Calculated properties

ReMn2Ga in Fm-3m, #225 was studied in MACE-MPA-0 (machine-learned potential) (remark: without LO-TO splitting), where its highest Γ-point phonon frequency equals 240 1/cm.
ZrHfSnTe6 in P3m1, #156 was studied in r2SCAN+rVV10, where its volume per atom equals 31.8 Å³/atom.
Within HISS+SOC, Pd6AuLi in P4/mmm, #123 is found to have a volume per atom of 14.9 Å³/atom.
InGaAlTe3 in Cm was studied in optB88-vdW, where its computed E_g equals 1.15 eV.
Sr3Ge2O7 in I4/mmm, #139 (-1.5% [110] uniaxial strain) was studied in PBEsol, where its strain-induced change in total energy equals 2.351 meV/atom and its uniaxial stress (tension positive) equals -3.945 GPa.
Ti3Mo4 in I4/mmm, #139 (+1.6% equibiaxial strain in (001)) was studied in HSE06, where its volume per atom equals 16.1 Å³/atom.
Within r2SCAN, CrTaF6 in P4/mmm, #123 (P4/mmm ordering, 67% unlike pairs) is found to have a density of states N(E) averaged over approximately E_F ± 0.4 eV of 0.261 states/eV per atom, a spin polarization near E_F of -25.35 % and a maximum local spin moment of 3.743 μ_B.
Within r2SCAN, MgMnCoPt in P-42m (+2% biaxial strain in the (100) plane, other dimensions held) is found to have an average distance from each atom to its closest neighbor of 2.632 Å, a shortest bond length from Mn to its first coordination sphere of 2.582 Å and a distance from manganese to the furthest atom in its first coordination sphere of 3.300 Å.
Within r2SCAN+rVV10, rhombohedral S in R-3, #148 is found to have a volume per atom of 23.0 Å³/atom. In the lab, it shows a volume of 24.10 Å³/atom (diffraction).
Within MACE-MPA-0+D3(BJ) (machine-learned potential), GdAsO4 in I41/a, #88 is found to have a volume per atom of 12.2 Å³/atom.
Within r2SCAN, InMgSb in R3m, #160 (-3.6% equibiaxial strain in (0001)) is found to have a volume per atom of 26.8 Å³/atom.
Within r2SCAN-L, Zn9Ni2Au in P4/mmm, #123 is found to have a computed E_g of 0.00 eV.
CdHg4Se3STe in C2221 was studied in PBEsol, where its volume per atom equals 29.0 Å³/atom.
Co4CuPt3 in Cm, #8 was studied in MACE-MPA-0 (machine-learned potential) (remark: without LO-TO splitting), where its highest Γ-point phonon frequency equals 257 1/cm.
ScAg2InS4 in P2/m was studied in SCAN, where its computed E_g equals 1.30 eV.
PdAu2Fe4 in Cmmm, #65 was studied in PBEsol, where its computed E_g equals 0.00 eV.
TiFe4In in F-43m was studied in r2SCAN (remark: doubtful), where its second-order elastic constant C44 equals 93.63 GPa, its maximum local spin moment equals 2.493 μ_B, its ν_H equals 0.229, its isotropic aggregate V_P equals 5.435 km/s, its aggregate shear-wave velocity V_S equals 3.221 km/s and its Θ_D (elastic) equals 443.0 K.
ilmenite-type ZnSiO3 in R-3, #148 (+2% equibiaxial strain in (10-10)) was studied in HSE12, where its computed E_g equals 6.03 eV.
Within AM05, Cr4Co2CAs in P-3m1, #164 (keeping the Cr4Zn2CAs lattice) is found to have a computed E_g of 0.00 eV.
Ru (-1.6% equibiaxial strain in (0001)) was studied in CHGNet 0.3.0 (machine-learned potential), where its strain-induced change in total energy equals 6.935 meV/atom and its average in-plane stress (σ_xx + σ_yy)/2 (tensile > 0) equals -5.000 GPa.
Within HSE06, Sn2Ge3Se2Te3 in Imm2 is found to have a formation energy per atom of -0.16 eV atom⁻¹.
Within PBEsol, InLuGe2O7 in C2/m, #12 (keeping the InScGe2O7 lattice) is found to have a reflectance at 589 nm of 11.24 %, an optical constant n at 589 nm of 2.009, an extinction coefficient k at 589 nm of 0.000, an optical constant n at 193 nm of 2.306 and an extinction coefficient k at 193 nm of 0.607.
Within r2SCAN+D3(BJ), Pt5SSe4Te5 in P3m1, #156 (+1% equibiaxial strain in (0001)) is found to have a density of states N(E) averaged over approximately E_F ± 0.4 eV of 0.336 states/eV per atom, a strain-induced change in total energy of 2.444 meV/atom and an average in-plane stress (σ_xx + σ_yy)/2 (tensile > 0) of 1.780 GPa.
Gd2Si2O7 in C2/m, #12 was studied in HSE12 (remark: doubtful), where its orientationally averaged effective hole mass (harmonic average) equals 1.975 m₀.
Within optB88-vdW, CrCo2Ir2ZnGa2 in P4mm, #99 is found to have a density of states N(E) averaged over approximately E_F ± 0.2 eV of 0.557 states/eV per atom, a spin polarization near E_F of 49.84 % and a maximum local spin moment of 2.164 μ_B.
Within HSE12s, Hf5C4O in R-3m, #166 is found to have a density of states N(E) averaged over approximately E_F ± 0.2 eV of 0.235 states/eV per atom.
Within PET-MAD-S 1.6 (machine-learned potential), ZrSeS in P-4m2, #115 (-0.5% [100] uniaxial strain) is found to have a strain-induced change in total energy of 0.143 meV/atom and a uniaxial stress (tension positive) of -0.364 GPa.
Within r2SCAN+rVV10, C10H8 in P21/c (at 0.5 GPa) is found to have a volume per atom of 8.7 Å³/atom. In the lab, C10H8 (P21/c) at ambient pressure shows a volume of 9.50 Å³/atom (80 K, diffraction).
CSe2 in Pa-3, #205 was studied in optB88-vdW, where its second-order elastic constant C44 equals 4.81 GPa and its ν_H equals 0.405.
Within MACE-MPA-0 (machine-learned potential), Ca2MgS3 in P-3m1 is found to have a second-order elastic constant C44 of 43.60 GPa, a ν_H of 0.236, an isotropic aggregate V_P of 6.629 km/s, an aggregate shear-wave velocity V_S of 3.895 km/s and a Θ_D (elastic) of 462.6 K.
Within r2SCAN, VZnGa2 in I-4m2, #119 (+1.2% [001] uniaxial strain) is found to have a volume per atom of 14.4 Å³/atom.
Within HSE06, BaSrLaTaO6 in Cm, #8 (+3% axial strain along [001] at fixed cross-section) is found to have an electron effective mass m* of 0.81 m₀.